Compound  Space group  Case  Functional  Remark  Result  measured
CrN  I4/mmm  -  PBE  -  maximum local spin moment 2.256 Bohr magnetons  CrN (phase not stated): ordered moment 2.36 μB (for Cr, 4.2 K, low-temperature distorted phase, neutron diffraction)
MnWO4  P2/c  spins ferromagnetic  PBE0  -  maximum local spin moment 4.527 Bohr magnetons  MnWO4 (P2/c): ordered moment 4.6 μB (for Mn, at a low temperature, by neutron powder diffraction, on a polycrystal)
MnZn2O3  Cm  -  LDA  -  maximum local spin moment 4.237 Bohr magnetons  -
ScTl3V2O8  P-3m1  -  r²SCAN  -  maximum local spin moment 0.000 Bohr magnetons  -
Mn2InCrO5  P63/mmc  -  PBE+U  -  maximum local spin moment 4.570 Bohr magnetons  -
tetragonal SRO  I4/mcm  -  HSE06  -  maximum local spin moment 1.137 Bohr magnetons  SrRuO3 (Pnma): ordered moment 1.4 μB (for Ru, neutron powder diffraction)
Ba2NdSbO6  R-3  -2.4% uniaxial strain along [0001]  PBEsol  doubtful: the run may have ended in a false, metastable or unconverged electronic or spin state  maximum local spin moment 2.806 Bohr magnetons; strain-induced change in total energy 20.32 meV per atom; uniaxial stress (tension positive) -3.792 GPa  -
NdGeSi  Imma  -1.5% biaxial strain in the (001) plane  r²SCAN  -  maximum local spin moment 2.914 Bohr magnetons  -
CsKMnF6  F-43m  -  r²SCAN  -  maximum local spin moment 2.777 Bohr magnetons  -
K2CoZnF6  P4/mmm  -  PBE+U  -  maximum local spin moment 2.760 Bohr magnetons  -
gadolinium scandate  P3m1  -  r²SCAN  -  maximum local spin moment 6.742 Bohr magnetons  -
cuprous chromite  C2/m  +1% biaxial strain in the (001) plane  HSE06  -  maximum local spin moment 2.882 Bohr magnetons  unstrained CuCrO2 (R-3m): ordered moment 2.8 μB (single crystal, for Cr, 5 K, neutron diffraction)